First-principles data

With MACE-MPA-0 (machine-learned potential), we obtain for Ba₂TiPbO₆ (space group #38) an atomic volume of 15.3 Å³ per atom. With GGA-PBEsol, we obtain for LiFe₆Ga₄ (space group #166) ((0001)-plane biaxial strain: -4.5%) an atomic volume of 11.8 Å³ per atom. Calculations on Pb₂BiNbO₆ (space group #123) with GGA-PBE yield an atomic volume of 15.7 Å³ per atom. With GGA-PBE, we obtain for CeSi (space group Pnma) (-2% uniaxial strain along [010]) an atomic volume of 23.0 Å³ per atom. In the lab, unstrained CeSi (Pnma) shows a volume of 24.42 Å³/atom (diffraction). Calculations on ordered CdS₀.₅Se₀.₂₅Te₀.₂₅ (space group #160) with GGA-PBEsol yield an atomic volume of 28.0 Å³ per atom. With EAM (force field), we obtain for L12-ordered Fe₃Pt (at p = 3 GPa) an atomic volume of 11.7 Å³ per atom. In the lab, Fe3Pt (Pm-3m) at ambient pressure shows a volume of 14.49 Å³/atom (diffraction). With MACE-MPA-0 (machine-learned potential), we obtain for Ba2ZrHfO6 (space group P4/mmm) (started as Pmmm) an atomic volume of 15.1 Å³ per atom. Calculations on Hf2ZrO6 (space group I4/mmm) (at 4 GPa) with GGA-PBEsol yield an atomic volume of 10.5 Å³ per atom. With PET-OMat-S (machine-learned potential), we obtain for Fe₃Co₃Ni₂ (space group #47) an atomic volume of 11.2 Å³ per atom. Calculations on ilmenite-type LiAsO₃ ((0001)-plane biaxial strain: +1.6%) with GGA-PBEsol yield an atomic volume of 9.9 Å³ per atom. In experiments on unstrained LiAsO3 (R-3), the volume is 9.48 Å³/atom (diffraction). With MACE-MPA-0+D3(BJ) (machine-learned potential), we obtain for ordered CuGa₀.₅Al₀.₅S₂ (space group #82) an atomic volume of 18.3 Å³ per atom. With vdW-DF2, we obtain for PdTe2 (space group P-3m1) an atomic volume of 29.9 Å³ per atom. Experiment gives it a volume of 23.90 Å³/atom (113 K, diffraction). With r²SCAN, we obtain for Y₃AlP₄ (space group #221) an atomic volume of 21.8 Å³ per atom. Calculations on NaCr₈O₁₃ (space group #148) with PBE+U yield an atomic volume of 11.2 Å³ per atom. With PET-OMAD-S (machine-learned potential), we obtain for SnSi₂ (space group #139) an atomic volume of 18.8 Å³ per atom. Calculations on Sr3CrN3 (space group P63/m) (at 5 GPa) with GGA-PBE yield an atomic volume of 18.4 Å³ per atom. Calculations on PrOCl (space group #129) ((001)-plane biaxial strain: -1.5%) with SevenNet-0 (machine-learned potential) yield an atomic volume of 19.2 Å³ per atom. Experiment gives unstrained PrOCl (P4/nmm) a volume of 18.63 Å³/atom (diffraction). Calculations on Hf₇V (space group #187) ((0001)-plane biaxial strain: +1%) with PET-OMAD-S (machine-learned potential) yield an atomic volume of 20.9 Å³ per atom. With GGA-PBE, we obtain for AlNbO4 (space group Cmmm) (+2.4% biaxial strain in the (010) plane) an atomic volume of 10.9 Å³ per atom. Calculations on ordered In₁.₅Ga₀.₅O₃ (space group #146) with PET-OMAD-S (machine-learned potential) yield an atomic volume of 11.9 Å³ per atom. Calculations on W₆PtCu (space group #200) with PET-OMat-S (machine-learned potential) yield an atomic volume of 15.6 Å³ per atom. Calculations on CaCu₃Ti₄O₁₂ (space group #204) ((111)-plane biaxial strain: -1.5%) with PET-OMat-S (machine-learned potential) yield an atomic volume of 10.2 Å³ per atom. Experiment gives unstrained CaCu3Ti4O12 (Im-3) a volume of 10.15 Å³/atom (diffraction). Calculations on HfWO4 (space group Pc) (+2% uniaxial strain along [001]) with GGA-PBE yield an atomic volume of 11.0 Å³ per atom. Calculations on ordered In₀.₅Al₁.₅O₃ (space group #8) with GGA-PBE yield an atomic volume of 10.7 Å³ per atom. Calculations on Co₂InSb (space group #225) (at p = 4 GPa) with r²SCAN yield an atomic volume of 15.0 Å³ per atom. Calculations on YScIn₂N₄ (space group #25) (+0.8% [100] uniaxial strain) with PET-OMat-S (machine-learned potential) yield an atomic volume of 13.2 Å³ per atom. Calculations on LiLaTe₂O₈ (space group #82) with SevenNet-0 (machine-learned potential) yield an atomic volume of 14.0 Å³ per atom. Calculations on PtPd₅Ge₂Si (space group #6) (+2% [100] uniaxial strain) with GGA-PBE yield an atomic volume of 15.2 Å³ per atom. Calculations on wurtzite CdSe (space group P63mc) with GGA-PBE yield an atomic volume of 29.9 Å³ per atom. In the lab, it shows a volume of 28.05 Å³/atom (diffraction). With GGA-PBE, we obtain for NbAg (space group #51) an atomic volume of 17.6 Å³ per atom. Calculations on YNi₂Si₂ (space group #139) (at p = 6 GPa) with PW91 yield an atomic volume of 14.5 Å³ per atom. Experiment gives YNi2Si2 (I4/mmm) at ambient pressure a volume of 14.97 Å³/atom (diffraction). With Stillinger-Weber (force field), we obtain for ordered ZnS₀.₅Se₀.₅ (space group #156) ((0001)-plane biaxial strain: +3%) an atomic volume of 22.1 Å³ per atom.